Simulation summary

Calculations on cubic Nb-Pt-Cu compound NbPtCu₄ (space group F4̄3m, #216) ((110) plane strained biaxially by -0.8%) with PBEsol yield a volume of 12.6 Å³ per atom. Calculations on tetragonal Ba₃PtO₄ (barium platinum oxide) (space group I4/mmm, #139) ((001) plane strained biaxially by -0.5%) with LDA yield a volume of 17.2 Å³ per atom. Calculations on tetragonal Hf-Zr-Cu-Au compound Hf₂Zr₈CuAu (space group I4/mmm, #139) with PBEsol yield a volume of 20.8 Å³ per atom. Calculations on CuPt-ordered GaP₀.₅As₀.₅ ((0001) plane strained biaxially by +1%) with PBEsol yield a volume of 21.7 Å³ per atom. Calculations on double perovskite La₂MgGeO₆ with PBEsol yield a volume of 11.6 Å³ per atom. With PBEsol, we obtain for In2Al2NAs3 (space group P-4m2) a volume of 22.0 Å³ per atom. With r2SCAN+D3(BJ), we obtain for monoclinic NaCdI₃ (sodium cadmium iodide) (space group C2/m, #12) a volume of 36.1 Å³ per atom. Calculations on orthorhombic N (space group Immm, #71) (at a pressure of 6 GPa) with r2SCAN+D3(BJ) yield a volume of 13.2 Å³ per atom. With optB88-vdW, we obtain for Sn4GeS4Se6 (space group P3m1) a volume of 25.1 Å³ per atom. With PET-OMat-S (machine-learned potential), we obtain for orthorhombic ordered Cd₀.₂₅Hg₀.₂₅Zn₀.₅Te (space group Amm2, #38) a volume of 32.9 Å³ per atom. Calculations on tetragonal Zr-Mo compound Zr₄Mo (space group I4/m, #87) with PET-OMAD-S (machine-learned potential) yield a volume of 20.6 Å³ per atom. With HSE06, we obtain for monoclinic Zr₂WN₃ (zirconium tungsten nitride) (space group C2/m, #12) a volume of 11.2 Å³ per atom. With LDA, we obtain for cubic Hf-Au-Cu-In compound HfAuCuIn (space group F4̄3m, #216) a volume of 16.8 Å³ per atom. Calculations on rhombohedral YSc₂N (yttrium scandium nitride) (space group R3̄m, #166) with HSE06 yield a volume of 19.8 Å³ per atom. With SevenNet-0 (machine-learned potential), we obtain for trigonal InSnSb (indium tin antimonide) (space group P3m1, #156) (+1.5% [0001] uniaxial strain) a volume of 30.6 Å³ per atom. Calculations on rhombohedral ordered Sn₁.₅Si₀.₅C₃ (space group R3m, #160) with vdW-DF2 yield a volume of 14.4 Å³ per atom. Calculations on monoclinic HgSe (mercury selenide) (space group C2, #5) with SCAN+rVV10 yield a volume of 27.0 Å³ per atom. In experiments on HgSe (F-43m), the volume is 28.07 Å³/atom (diffraction). With PET-OMat-S (machine-learned potential), we obtain for orthorhombic Co-Cu-Pd compound CoCuPd₈ (space group Cmmm, #65) a volume of 14.6 Å³ per atom. With TM, we obtain for tetragonal ordered AlAs₀.₂₅Sb₀.₇₅ (space group P4̄m2, #115) a volume of 27.3 Å³ per atom. With HSE06, we obtain for tetragonal Pt-Pd-Au compound PtPd₂Au (space group P4/mmm, #123) a volume of 15.6 Å³ per atom. With MACE-MPA-0 (machine-learned potential), we obtain for monoclinic YScIn₂N₄ (yttrium scandium indium nitride) (space group C2/m, #12) ((001) plane strained biaxially by +1.2%) a volume of 13.3 Å³ per atom. Calculations on TaNbCu3Al3 (space group P4mm) (-1.5% biaxial strain in the (001) plane) with mBEEF yield a volume of 14.3 Å³ per atom. Calculations on rhombohedral ordered HgSe₀.₅Te₀.₅ (space group R3m, #160) ((112̄0) plane strained biaxially by +4.5%) with Stillinger-Weber (force field) yield a volume of 31.9 Å³ per atom. Calculations on tetragonal V-Ga-Ru compound VGaRu₂ (space group P4/mmm, #123) with r²SCAN yield a volume of 13.4 Å³ per atom.